DFT results

HSE06+D3(BJ) predicts that a Nb atom occupying a Mo lattice site (next to 2 S, 3 Se and 1 Te) in ordered MoS0.5Se1.25Te0.25 (space group Pm) (site fraction 1/16) has a calculated maximum bandgap in the neighbourhood of the Fermi energy of 0.800 eV and a calculated gap between the highest occupied and lowest unoccupied levels of 0.000 eV.
DSH predicts that ordered PbSe0.25Te0.75 (space group Cmmm) has a calculated maximum bandgap in the neighbourhood of the Fermi energy of 0.700 eV and a calculated gap between the highest occupied and lowest unoccupied levels of 0.700 eV.
r2SCAN predicts that Se substituting for Sb in InGaPSb (space group P3m1) (1 in 9) has a calculated maximum bandgap in the neighbourhood of the Fermi energy of 0.390 eV and a calculated gap between the highest occupied and lowest unoccupied levels of 0.000 eV.
N12-SX predicts that a neutral Ga vacancy in BGaO4Pb (space group Pnma) (28-site supercell) has a calculated maximum bandgap in the neighbourhood of the Fermi energy of 2.569 eV, a calculated gap between the highest occupied and lowest unoccupied levels of 0.000 eV, a M_tot per cell of 3 μ_B and a maximum local spin moment of 0.667 μ_B.
r2SCAN predicts that neutral Cu in an interstitial position in Al6GaP7 (space group R3) (28-site supercell) has a calculated maximum bandgap in the neighbourhood of the Fermi energy of 1.782 eV and a calculated gap between the highest occupied and lowest unoccupied levels of 0.000 eV.
HSE06 predicts that a Si atom occupying a Mo lattice site in barium molybdate (space group C2/c) (site fraction 1/4) has a calculated maximum bandgap in the neighbourhood of the Fermi energy of 3.026 eV, a calculated gap between the highest occupied and lowest unoccupied levels of 2.074 eV, a M_tot per cell of 2 μ_B and a maximum local spin moment of 0.484 μ_B. Experimentally, undoped BaMoO4 (I41/a) has a band gap of 4.43 eV (Urbach fit of absorption edge).
HISS gives GeBi4Te7 (space group P-3m1) a calculated maximum bandgap in the neighbourhood of the Fermi energy of 1.035 eV and a calculated gap between the highest occupied and lowest unoccupied levels of 1.035 eV. In experiments on it, the band gap is 0.17 eV (layered, alternating Bi2Te3 quintuple and GeBi2Te4 septuple layers, PbBi4Te7 type, single crystal, 23 K, ARPES).
HSE06 predicts that Cl substituting for Se in Al2TeSe4 (space group I4/m) (1 in 16) has a calculated maximum bandgap in the neighbourhood of the Fermi energy of 1.358 eV, a calculated gap between the highest occupied and lowest unoccupied levels of 1.358 eV, a M_tot per cell of 1 μ_B and a maximum local spin moment of 0.514 μ_B.
mTASK gives a Pb atom occupying an Al lattice site in ordered Ga0.75Al0.25P0.75As0.25 (space group Pmm2) (site fraction 1/4) a calculated maximum bandgap in the neighbourhood of the Fermi energy of 1.059 eV and a calculated gap between the highest occupied and lowest unoccupied levels of 0.000 eV.
PBEsol gives a Cs atom occupying a Ba lattice site in tetragonal barium tungstate (site fraction 1/4) a calculated maximum bandgap in the neighbourhood of the Fermi energy of 4.574 eV and a calculated gap between the highest occupied and lowest unoccupied levels of 0.000 eV.
HSE12 gives half-Heusler GePtTi (space group F-43m) a calculated maximum bandgap in the neighbourhood of the Fermi energy of 1.851 eV and a calculated gap between the highest occupied and lowest unoccupied levels of 1.851 eV.
LDA predicts that In substituting for B in B2CS (space group I-42d) (1 in 32) has a calculated maximum bandgap in the neighbourhood of the Fermi energy of 1.050 eV and a calculated gap between the highest occupied and lowest unoccupied levels of 1.050 eV.
DD-RSH-CAM predicts that ordered GaSe0.25S0.75 (space group P-6m2) has a calculated maximum bandgap in the neighbourhood of the Fermi energy of 2.541 eV and a calculated gap between the highest occupied and lowest unoccupied levels of 2.541 eV.
DD-r2SCANH predicts that Cs2F4Hg (space group I4/mmm) has a calculated maximum bandgap in the neighbourhood of the Fermi energy of 5.975 eV and a calculated gap between the highest occupied and lowest unoccupied levels of 5.975 eV.
DSH gives a Te atom occupying a Ti lattice site in tetragonal strontium titanate (site fraction 1/8) (remark: doubtful) a calculated maximum bandgap in the neighbourhood of the Fermi energy of 1.789 eV. In experiments on undoped SrTiO3 (perovskite, I4/mcm), the band gap is 3.26 eV (single crystal, 3 K, optical absorption).
HSE06 predicts that a vanadium atom occupying a W lattice site in Mo2Se2Te4W (space group P-6m2) (site fraction 1/4) has a calculated maximum bandgap in the neighbourhood of the Fermi energy of 0.608 eV and a calculated gap between the highest occupied and lowest unoccupied levels of 0.000 eV.